r2SCAN+SOC predicts that ordered In0.5Ga0.5Sb0.5As0.5 (No. 129) (remark: doubtful) has a DOS near EF (about ±0.4 eV) of 0.352 states/eV per atom. HSE gives Sr2CN2F2 (No. 164) (uniaxial [1-100] strain of +1%, laterally clamped) (remark: without LO-TO splitting) a top zone-centre optical mode of 2146 1/cm. DFT-LDA predicts that C2Cl4S2 (P21/c) has a calculated band gap Eg of 2.67 eV. HISS gives CuAsS (No. 164) a minimum optical phonon frequency ω_min at the Γ point (imaginary modes negative) of 56.88 1/cm. r²SCAN gives Ba2CuPtGe6 (Amm2) (remark: without LO-TO splitting) a top zone-centre optical mode of 215 1/cm. As measured, In0.5Ga0.5N (alloy, wurtzite, P63mc) has a band gap of 1.75 eV (film, 295 K, optical absorption). mBJ gives InGaN2 (P-4m2) (-1% biaxial strain in the (100) plane) a calculated smallest valence-to-conduction band gap at the same k-point of 1.399 eV. HSE gives Sc2Rh3In2 (No. 166) a calculated band gap Eg of 0.00 eV. PET-OMAD-S (machine-learned potential) gives ordered Sn0.25Ge0.25Si0.5O2 (No. 35) an atomic volume of 9.3 Å^3/atom. LC-ωPBE predicts that La2S2Te (No. 71) has a calculated smallest valence-to-conduction band gap at the same k-point of 7.730 eV. SCAN gives KGaTe2 (No. 140) a directional harmonic mean hole mass ⟨1/mh*⟩⁻¹ of 0.601 mₑ. In experiments on PbSnO3 (Fd-3m), the band gap is 2.8 eV (powder, UV-vis diffuse reflectance). HSE gives PbSnO3 (C2/m) a calculated smallest valence-to-conduction band gap at the same k-point of 3.409 eV. r²SCAN gives HfGa2Al (No. 139) (in the TaGa2Al lattice) a calculated band gap Eg of 0.00 eV. B3LYP+SOC gives ordered Ge0.75Si0.25O2 (No. 71) a calculated band gap Eg of 4.71 eV. rMS-RPBEl gives Nb2CSi (No. 25) (in the W2CSi lattice) a DOS near EF (about ±0.2 eV) of 0.667 states/eV per atom and an average Fermi velocity of 3.094 10⁵ m/s. PBEsol+SOC gives TiCu2Al (No. 123) a calculated band gap Eg of 0.00 eV. GGA-PBEsol predicts that Mg2HgP2 (P3m1) has an enthalpy of formation of -0.36 eV atom⁻¹. PET-OMat-S (machine-learned potential) gives SrMgAgSi2 (No. 119) (remark: without LO-TO splitting) a top zone-centre optical mode of 407 1/cm. GGA-PBEsol predicts that ordered Mg0.2Cd0.2Zn0.6Se (No. 160) (in the MgCdZn3S5 lattice) (remark: without LO-TO splitting) has a top zone-centre optical mode of 390 1/cm. PET-MAD-S 1.6 (machine-learned potential) predicts that HgGeF6 (R-3) (remark: without LO-TO splitting) has a top zone-centre optical mode of 624 1/cm. PBEsol+SOC gives BaIrSnO6 (No. 149) (remark: not the ground state) a DOS near EF (about ±0.2 eV) of 0.417 states/eV per atom, a largest local magnetic moment (spin contribution) of 0.924 Bohr magnetons and a maximum absolute local orbital moment of 0.172 Bohr magnetons. PBEsol+DMFT predicts that Hf3NbCN3 (No. 123) has a calculated band gap Eg of 0.00 eV. r²SCAN predicts that MgRuIrGa (No. 216) has an intrinsic resistivity at 300 K of 12.5 uOhm cm. GGA-PBEsol predicts that Fe3GaAl2 (No. 123) has a cell parameter a of 2.851 Å, a c-axis length of 8.525 Å, a ρ_calc of 6.979 g/cc and a mean nearest-neighbour (NN) spacing of 2.458 Å. r²SCAN gives MnPtBr6 (No. 148) (remark: not the ground state) a largest local magnetic moment (spin contribution) of 4.516 Bohr magnetons. HSE predicts that CaAg3Ga2 (No. 65) (-2% isotropic strain within the (001) plane) (remark: without LO-TO splitting) has a top zone-centre optical mode of 239 1/cm. Stillinger-Weber (force field) predicts that ordered Cd0.25Zn0.75Se0.5Te0.5 (No. 8) (+1.2% isotropic strain within the (001) plane) has an atomic volume of 27.1 Å^3/atom. When unstrained TaSe2 (P63/mmc) is measured, the volume is 21.67 Å³/atom (diffraction). HSE06+D3(BJ) predicts that TaSe2 (No. 166) ([11-20] axis strained uniaxially by -2.25%) has an atomic volume of 20.4 Å^3/atom. GFN1-xTB (tight binding) predicts that SnSi7 (P3m1) (+1.2% biaxial strain in the (0001) plane) has an elastic strain energy of 3.027 meV atom⁻¹ and a mean in-plane stress (negative in compression) of 1.804 GPa. HSE predicts that K3AlGa2Sb3H3 (No. 8) has a calculated band gap Eg of 1.93 eV. Experiment gives LiO (P63/mmc) an optical gap of 3.0 eV (powder, 295 K, UV/Vis diffuse reflectance). HSE gives LiO (No. 187) a calculated band gap Eg of 3.72 eV. r²SCAN gives RbKAuAs (P21/m) (-1.5% biaxial strain in the (010) plane) a largest Rb–ligand distance in the first coordination shell of 4.234 Å and a strain along the (010) plane normal of 1.576 %. r²SCAN predicts that PbPtS2Se2 (No. 44) has an atomic volume of 25.6 Å^3/atom.